Mg2SSe (space group #122), under biaxial strain of -2% in the (001) plane by DFT-r2SCAN => volume 24.0 Å³ per atom
Sb2ScAlO6 (space group R3m) by r2SCAN+rVV10 => volume 12.8 Å³ per atom
SrZn2GaSi (space group I4mm) by TM => volume 18.8 Å³ per atom
Pt2Cu5Ni (space group I4/mmm) by DFT-PBEsol => volume 12.2 Å³ per atom
C2F6O3 (space group P-1), at 3 GPa by r2SCAN+rVV10 => volume 10.1 Å³ per atom [experiment: C2F6O3 (P-1) at ambient pressure: volume = 12.73 Å³/atom (diffraction)]
MgRh2Y2 (space group #71), pressure: 1.5 GPa by optB88-vdW => volume 20.7 Å³ per atom
SbTe5 (space group #10), under biaxial strain of +3% in the (001) plane by OFR2 => volume 32.3 Å³ per atom
HgPb2SnTe4 (space group #99) by vdW-DF3-opt2 => volume 32.3 Å³ per atom
AuBiSr (space group #194) by DFT-r2SCAN => volume 30.0 Å³ per atom [experiment: volume = 28.80 Å³/atom (diffraction)]
InS3Sc (space group #11) by r2SCAN+D3(BJ) => volume 24.4 Å³ per atom
C4HfZr3 (space group #65) by PET-OMat-S (machine-learned potential) => volume 12.9 Å³ per atom
InSnZn2 (space group #225) by DFT-HSE06 => volume 21.8 Å³ per atom